First-principles data

At the RPBE level, the (110) surface of Ni2N (P4/mmm) (slab: large) shows a F adsorption energy (RPBE) of 0.438 eV.

At the RPBE level, rhombohedral CsMo6Te7(3-1-21) surface (R-3) shows a work function φ of 4.3 eV.

According to GW (G0W0 from r2SCAN), tetragonal ordered HgGe0.5Si0.5P2 (I-4) (start: r²SCAN) has a theoretical E_gap of 1.4 eV.

At the r2SCAN+rVV10 level, Cu2MgO3 (Pmmn) shows a theoretical E_gap of 1.3 eV. In experiments on it, the band gap is 1.0 eV.

At the DFT (r2SCAN) level, cubic Er3AlN (Pm-3m) shows an E_form of -1.1 eV atom⁻¹.

According to r2SCAN+rVV10, In15CrSe16S8 (Cm) has an E_form of -0.6 eV atom⁻¹.

At the the study of a molecule's splitting in DFT (r2SCAN, on a path from the gas that only a learned potential relaxed) level, orthorhombic NdPd2Ge(101) surface (Pnma) (remark: on (101)) shows a H2S dissociation barrier starting from the gas-phase molecule at the r2SCAN level of 0.00 eV.

At the DFT (r2SCAN) level, rhombohedral Nd2Fe4Co13 (R3m) (remark: 4f moments left out) shows a maximum on-site magnetic moment of 3.00 μB, a saturation magnetic polarisation Js of 1.50 T, an absolute value of the spin polarization at EF of 64 % and a ferromagnetic stabilization energy relative to the lowest competing magnetic order of 83 meV per magnetic atom.